First-principles data

formula  space group  case  theory  remark  result  measured
HfSiO₄ (hafnium orthosilicate)  Cmmm, No. 65  -2.4% biaxial strain in the (010) plane  DFT-HSE06  -  calculated band gap 3.67 eV  unstrained HfSiO4 (amorphous): band gap 6.0 eV
Al₂Co₅Ni  I4/mmm, No. 139  on the lattice of Fe2Co5Ni  DFT (LDA)  -  net magnetic moment 0.33 μB per atom  -
SrSnF₆  R3̄m, No. 166  -  DFT-r2SCAN  -  mean electron effective mass 0.59 electron masses  -
ZrFe₂In  P4/mmm, No. 123  -  DFT-PBEsol  -  formation energy -0.05 eV per atom  -
Zr₂HfCu₃  P4/mmm, No. 123  -  DFT-PBEsol  -  density of states within about 0.2 eV of the Fermi level 1.361 states/eV per atom  -
GdCu₂  Imma, No. 74  -  DFT-HSE06  -  calculated band gap 0.00 eV  -
anatase hafnia  -  -  GW (G0W0@PBEsol)  -  calculated band gap 6.45 eV  HfO2 (phase not stated): band gap 5.65 eV (300 K)
MgZnGe  P6₃/mmc, No. 194  -  DFT-HSE06  -  elastic constant C44 9.74 GPa; Poisson's ratio (Hill average) 0.361; longitudinal speed of sound in a polycrystal 4.039 km/s; transverse speed of sound in a polycrystal 1.882 km/s; elastic Debye temperature 237.0 K  -
Sr2MgSe3  Immm  -  DFT-r2SCAN  -  calculated band gap 2.76 eV  -
Nb5Mn  P4/mmm  +2% uniaxial strain along [100], other dimensions held  DFT-PBEsol  -  density of states within about 0.2 eV of the Fermi level 0.971 states/eV per atom; energy relative to the unstrained cell 5.347 meV/atom; uniaxial stress, positive in tension 5.606 GPa  -
TiNb₂TaC₄  P2/m, No. 10  -  DFT-r2SCAN  -  mean distance from the Nb site to its 6 nearest neighbours 2.236 Å  -
Mn₅Fe₂Co₃  P4/mmm, No. 123  -  OFR2  -  density of states within about 0.2 eV of the Fermi level 0.695 states/eV per atom; spin polarisation near the Fermi level 82.38 %; largest spin moment on one atom 2.814 μB  -
GaAlBSb₃  Cm, No. 8  P1 order with 57% unlike pairs  evGW0@r²SCAN  -  calculated band gap 0.87 eV  -
ordered La₃Ga₀.₇₅Al₀.₂₅  P4/mmm, No. 123  -  HSE12+SOC  -  calculated band gap 0.00 eV  -
C₄H₇I₂NS₂  Cc, No. 9  at 5 GPa  HISS  doubtful  hole mass (harmonic mean over directions) 2.193 m_e  -
orthorhombic silicon diselenide  -  +3% biaxial strain in the (001) plane, other dimensions held  rev-vdW-DF2  without LO-TO splitting  highest zone-center phonon frequency 486 cm⁻¹  unstrained SiSe2 (bulk chain structure of edge-sharing tetrahedra, Ibam): highest zone-centre phonon 515 cm⁻¹ (Raman)